Calculated properties

Within PBE+D3, the (11-20) surface of Al2NP in R3m (10.3 Å film) is found to have a valence band maximum below the vacuum level of 4.9 eV.

Within MACE-MPA-0 (machine-learned potential), a C-for-N substitution in ScTaN2 in #194 (1 in 16) is found to have a substitutional energy of 2.3 eV.

Within r2SCAN+rVV10, the (100) surface of YRu2Si2 in I4/mmm (8.3 Å film) is found to have a work function φ of 4.5 eV.

Within r2SCAN meta-GGA, an As-for-Si substitution (site 1 of 5) in Pt8GeSi7 in #6 (7.14% As) is found to have an average DOS within approximately ±0.4 eV of the Fermi level of 0.250 states/eV per atom.

Within DFT (PBEsol), NiSi2(110) surface in #225 (11.4 Å film) is found to have an average DOS within approximately ±0.2 eV of the Fermi level of 0.263 states/eV per atom.

ScInN2(11-20) surface in #156 (7.1 Å film) was studied in HSEsol, where its calculated bandgap energy equals 2.3 eV.

SiGe3N4O2 in #1 was studied in RPBE (remark: doubtful: it includes the strain energy of another functional's geometry), where its excess enthalpy over a mechanical mixture of Cmc21 Si2N2O and Cmc21 Ge2N2O equals 2.912 meV per atom.

Zn4Hf3ZrO12 in #146 was studied in DFT (PBE) (remark: doubtful: it includes the strain energy of another functional's geometry), where its excess enthalpy over a mechanical mixture of R3c ZnZrO3 and R3c ZnHfO3 equals 0.141 meV per atom.

Experimentally, ZrTiO4 (alloy, Pbcn) has a formation enthalpy of -2024 kJ/mol (298 K, oxide-melt solution calorimetry). Within SCAN, ZrTiO4 in Pmmm (remark: doubtful: it includes the strain energy of another functional's geometry) is found to have a formation enthalpy of -3.5 eV per atom.

Within DFT (PBE), TiNbCN in #119 is found to have an average DOS within approximately ±0.4 eV of the Fermi level of 0.348 states/eV per atom.

Experimentally, CdS (P63mc) has an electron affinity of 4.5 eV. wurtzite CdS(11-20) surface (12.4 Å film) was studied in DFT (PBE), where its EA equals 4.4 eV.

The (11-20) surface of CuPt-ordered InAlP2 in R3m (4.0 Å film) was studied in DFT (PBEsol), where its EA equals 3.8 eV.